[r²SCAN] MnNiP (space group P-62m): D(E) averaged from about 0.2 eV below to about 0.2 eV above EF = 0.587 states/eV per atom, spin polarization near the Fermi level = -22.67 %, maximum spin magnetic moment on a single atom = 3.113 μB
[optB88-vdW] AlGa₃P₃As (space group Cm, No. 8): atomic volume = 22.0 Å³/atom
[GGA-PBEsol] HfZrN₂ (space group P-6m2, No. 187), -1.2% biaxial strain in the (0001) plane: D(E) averaged from about 0.2 eV below to about 0.2 eV above EF = 0.267 states/eV per atom, energy difference ΔE with respect to the unstrained lattice = 6.724 meV per atom, half-trace of the in-plane stress tensor (compression negative) = -7.606 GPa
[r²SCAN] Nb₄MoN₅ (space group R-3m, No. 166), at 5 GPa: atomic volume = 10.5 Å³/atom
[PET-OMAD-S (machine-learned potential)] YSc2Al2N5 (space group R-3m), R3m order with 40% unlike pairs: relative energy taking the R3m atomic ordering with 20% unlike-species pairs as zero = -8.291 meV per atom
[GGA-PBE] Sr₂GaMnO₅F (space group Pmmm, No. 47), +3% shear strain between [100] and [001] (remark: not the ground state; doubtful): D(E) averaged from about 0.2 eV below to about 0.2 eV above EF = 0.097 states/eV per atom, spin polarization near the Fermi level = 70.24 %
[SevenNet-l3i5 (machine-learned potential)] KLaZr₂O₆ (space group Imm2, No. 44): softest optical mode frequency at q = 0 (negative if unstable) = -83.04 cm-1
[SCAN] BaZnAsF (space group P4/nmm, No. 129), on the lattice of BaCdAsF: theoretical minimum direct energy gap = 0.200 eV
[PET-OMat-S (machine-learned potential)] FeB-type TiSi (space group Pnma, No. 62) (remark: without LO-TO splitting): highest Γ-point phonon frequency = 441 cm-1
[SevenNet-l3i5 (machine-learned potential)] rock-salt LaAs (space group Fm-3m), +4.5% biaxial strain in the (001) plane: softest optical mode frequency at q = 0 (negative if unstable) = 41.79 cm-1
[DFT-LDA] Ga₃Al₃PSb₅ (space group P3m1, No. 156): a = 4.239 Å, lattice constant c = 20.75 Å, calculated density = 4.780 g/cc, average nearest-neighbour interatomic distance = 2.563 Å
[PET-OMat-S (machine-learned potential)] PtPdGa₂ (space group P4/mmm, No. 123): compression modulus = 141 GPa
[PET-OMAD-S (machine-learned potential)] RuWN₂ (space group R-3m, No. 166): formation enthalpy = 0.27 eV per atom
[rev-vdW-DF2] PbSiAs₂ (space group R3m, No. 160): atomic volume = 30.2 Å³/atom
[GGA-PBEsol] SrMnCoAs2 (space group I-4m2), -1.6% biaxial strain in the (001) plane: atomic volume = 17.9 Å³/atom
[PBE+U] MgZnIn4O8 (space group F-43m): theoretical band gap = 1.51 eV
[RPBE+SOC] WMo₂S₆, isolated sheet, +2.4% biaxial strain in its plane: average electron effective mass = 0.36 m_e
[r²SCAN] BaPbFeBiO₆ (space group F-43m, No. 216), spins ferromagnetic (remark: doubtful): D(E) averaged from about 0.4 eV below to about 0.4 eV above EF = 0.108 states/eV per atom, spin polarization near the Fermi level = 25.91 %
[r2SCAN+D4] Al₄PN₃ (space group Cm, No. 8): formation enthalpy = -1.19 eV per atom
[PBE+U] Ba₂CrVO₆ (space group Fm-3m, No. 225): maximum spin magnetic moment on a single atom = 2.850 μB
[GGA-PBEsol] TaWAl (space group P-6m2): calculated density = 13.11 g/cc, average nearest-neighbour interatomic distance = 2.673 Å, a = 4.607 Å, lattice constant c = 2.700 Å, mean bond length between the Ta site and its 11 nearest neighbours = 2.844 Å
[DFT-LDA] InSbSe₂Te (space group R3m, No. 160): C44 = 14.86 GPa, νH = 0.301
[r2SCAN+rVV10] Sn2GeSi (space group P-4m2), +1% biaxial strain in the (001) plane: atomic volume = 28.1 Å³/atom
[PBE+D3(BJ)] In₃GaAl₂Sb₆ (space group P3m1, No. 156), -1% biaxial strain in the (11-20) plane: theoretical band gap = 0.00 eV
[GW (G0W0 from PBE)] InAlP2 (space group P-4m2): theoretical band gap = 2.26 eV [measured: Al0.5In0.5P (alloy, F-43m): smallest direct gap 2.69 eV (film, 5 K)]
[DFT-LDA] InB₃P₄ (space group R3m, No. 160): D(E) averaged from about 0.2 eV below to about 0.2 eV above EF = 0.205 states/eV per atom
[rev-vdW-DF2] Al₂PAs (space group P-4m2, No. 115) (remark: without LO-TO splitting): highest Γ-point phonon frequency = 404 cm-1
[RPBE] MgAl (space group R-3m, No. 166): atomic volume = 19.9 Å³/atom
[LAK] W3Pt (space group Pm-3m): D(E) averaged from about 0.2 eV below to about 0.2 eV above EF = 0.647 states/eV per atom, average electron speed at the Fermi level = 6.599 10⁵ m/s
[MACE-MPA-0 (machine-learned potential)] MgHgZn₂S₄ (space group P3m1, No. 156): softest optical mode frequency at q = 0 (negative if unstable) = 30.70 cm-1
[GGA-PBEsol] TiNbN₂ (space group Pmm2, No. 25): softest optical mode frequency at q = 0 (negative if unstable) = 222.2 cm-1
[GGA-PBEsol] simple cubic Bi (space group Pm-3m) (remark: doubtful): average electron speed at the Fermi level = 16.54 10⁵ m/s